Simulation summary

CuSnSbS₄ (Imma), 300 K
functional: r2SCAN meta-GGA
remark: metallic, and in good metals electrons carry most of the heat; the lattice part leaves out scattering by electrons, so may be too high
phonon thermal conductivity: 2.0 W/mK
lattice thermal conductivity κ_pure of isotopically pure material: 2.0 W/mK
lattice thermal conductivity κL for 100 nm grains: 1.4 W/mK
lattice thermal diffusivity: 1.2 mm²/s
volumetric heat capacity at constant volume: 1.77 MJ/(m³ K)
heat-capacity-weighted anharmonic linewidth-to-frequency ratio in percent: 5.0

Li₈NbO₆ (P1̄)
functional: r2SCAN meta-GGA
mean Li on-site force constant: 91 N/m
mean Nb on-site force constant: 407 N/m
mean O on-site force constant: 171 N/m

BaScSe₂F (P4/mmm)
functional: r2SCAN meta-GGA
mean Ba on-site force constant: 54 N/m
mean Sc on-site force constant: 147 N/m
mean Se on-site force constant: 89 N/m
mean F on-site force constant: 78 N/m

columbite CoNb₂O₆
functional: r2SCAN+U
average volume per atom: 11 Å3/atom
experiment: volume 11.32 Å³/atom (diffraction)